Cr3Si-type triniobium aluminide by WC -> E_form -0.18 eV per atom [expt.: formation enthalpy = -77 kJ/mol (powder, 298 K, Knudsen effusion vapour pressure)]
AlInN₂ (P3m1) by DFT-PBEsol -> hole effective mass m_h* harmonically averaged over directions 0.407 m₀
bismuth vanadium tetraoxide (BiVO₄) (I4̄m2), at 5 GPa by DFT-PBE -> unit cell dimension a 3.741 Å, c 12.10 Å, D_calc 6.350 g/cc, average nearest-neighbor distance 1.939 Å, ⟨d⟩ from the V site to its 6 NNs 1.889 Å [expt.: BiVO4 (pucherite, Pbcn) at ambient pressure: density = 6.57 g/cm³ (calculated from X-ray cell)]
Pb6PAs3 (R-3m), +0.5% biaxial strain in the (0001) plane by rev-vdW-DF2 (remark: doubtful: the k-mesh, or the interpolation on it, may be too coarse) -> DOS at the Fermi level 0.181 states/eV per atom
CsPbF2I (Pmmm) by HSE06@PBE -> calculated smallest valence-to-conduction band gap at the same k-point 3.894 eV
Ga₂Al₂Fe₇ (P6̄m2) by DFT-PBEsol -> density of states within about 0.4 eV of the Fermi energy 0.858 states/eV per atom, spin polarization ratio near the Fermi energy -41.95 %, maximum spin magnetic moment on a single atom 2.409 μB
cadmium monoantimonide (CdSb) (Pbca), -2% biaxial strain in the (010) plane by DFT-PBE -> unit cell dimension a 6.465 Å, b lattice parameter 8.578 Å, c 8.545 Å, D_calc 6.564 g/cc, average nearest-neighbor distance 2.850 Å, shortest Sb–neighbor distance in the first coordination shell 2.850 Å [expt.: CdSb (Pbca): a = 6.47 Å (300 K, on the paper's own axes); unstrained CdSb (Pbca): density = 6.92 g/cm³ (300 K)]
ferroelectric LiNbO3 (R3c), at 1.5 GPa by SevenNet-0+D3(BJ) (machine-learned potential) -> lowest optical-branch frequency at the BZ center (negative for an imaginary mode) 137.0 cm⁻¹